First-principles data

Formula & Space group & Case & Functional & Remark & Result & experimental value \\
\hline
Pt3Sn(0001) surface & #194 & 9.2 Å film & r²SCAN & - & γ_surf 1.2 J/m^2 & - \\
Rb5AgO2Te & #123 & neutral O vacancy, 36-atom cell & GGA-PBEsol & doubtful & theoretical widest DOS gap near the Fermi level EF 0.612 eV & - \\
Zr2TiS3Se3 & #8 & sheet, 1 layer & HSEsol & - & theoretical Eg 0.9 eV & - \\
Ti5Nb2Au & #139 & W incorporated on the Ti sublattice (next to 8 Ti), 1 in 20 & BEEF-vdW & - & DOS near EF (about ±0.4 eV) 1.496 states/eV per atom & - \\
TiPt3(100) surface & #139 & 3.9 Å film & MEAM (force field) & - & γ_surf 2.8 J/m^2 & - \\
Ag3AsSe4 & #31 & Bi incorporated on the As sublattice, 1 in 4 & HSE & - & theoretical widest DOS gap near the Fermi level EF 0.885 eV; theoretical occupied-unoccupied gap 0.481 eV & - \\
TaNb2Ir & P42/mmc & neutral N interstitial, 32-atom cell, from the pure elements & GAM & doubtful: it includes the strain energy of another functional's geometry & formation energy 1.7 eV & - \\
Hf12TiAl3 & P4/mmm & - & r²SCAN & - & DOS near EF (about ±0.4 eV) 0.933 states/eV per atom & - \\
LaY3As4 & #65 & - & r²SCAN & - & DOS near EF (about ±0.4 eV) 0.079 states/eV per atom & - \\
Mg5Pd4Ni & #123 & Co incorporated on the Pd sublattice (next to 8 Mg, 1 Ni and 5 Pd), 1 in 16 & PET-OMat-S (machine-learned potential) & doubtful: it relaxed to a cell whose proportions differ from the given one's by over 8% & ΔE_sub 2.0 eV & - \\
HfNb2Si2 & #127 & - & GGA-PBEsol & - & stiffness matrix element C33 318.7 GPa; stiffness matrix element C44 133.6 GPa; νH 0.225; longitudinal acoustic velocity (polycrystalline average) 6.448 km/s; polycrystalline shear wave velocity 3.840 km/s; Debye characteristic temperature from elastic data 501.0 K & - \\
indium orthovanadate & #88 & - & HSE & - & mean atomic volume 11 A^3/atom & InVO4 (Cmcm): volume 13.53 Å³/atom (diffraction) \\